NaYOsH6 [F-43m]
functional: HSE06 hybrid DFT
calculated band-gap energy: 4.08 eV

orthorhombic BiInO4 [Cmmm]
functional: HSE06 hybrid DFT
calculated band-gap energy: 0.97 eV

CdI2-type GeI2 [P-3m1], (0001)-plane biaxial strain: +1.5%
functional: HSE06 hybrid DFT
calculated band-gap energy: 2.55 eV
expt.: unstrained GeI2 (P-3m1): band gap 2.59 eV (optical measurement)

tetragonal Hf2Pb3O7 [I4/mmm], in the Ba3Hf2O7 lattice
functional: revPBE0
calculated band-gap energy: 3.74 eV

monoclinic Sr2Li3NaTe4 [Cm]
functional: HSE06 hybrid DFT
calculated band-gap energy: 3.29 eV

tetragonal Tl2HgCl2 [I4/mmm]
functional: HSE06 hybrid DFT
calculated band-gap energy: 3.02 eV

trigonal Al2In4PSb5 [P3m1], in the Ga4Al2PSb5 lattice
functional: DFT (PBEsol)
calculated band-gap energy: 0.00 eV

hexagonal VMoTe4 [P-6m2], under uniaxial strain of -4.5% in the [1-100] direction
functional: GW (G0W0 from r2SCAN)
remark: doubtful: the gap is so narrow that the bands may be crossed or inverted
calculated band-gap energy: 0.05 eV

rhombohedral Ga2SrB2O7 [R32]
functional: HSE06 hybrid DFT
calculated band-gap energy: 5.71 eV

monoclinic LiC2S2 [C2/m]
functional: HSE12
calculated band-gap energy: 1.94 eV

CdZn3Se4 [R3m], -1.2% biaxial strain in the (11-20) plane
functional: DFT (PBEsol)
calculated band-gap energy: 0.79 eV
expt.: CdZn3Se4 (alloy, F-43m): band gap 2.46 eV (film, 15 K, photoluminescence)

tetragonal MgBa2S2Br2 [I4/mmm]
functional: r2SCANh
calculated band-gap energy: 3.53 eV